Compound; Space group; Functional; Calculated minimum direct band gap [eV]; expt.
1T-HfSe2; P-3m1; evGW@r2SCAN; 2.710; smallest direct gap = 2.02 eV (1T, reflectivity)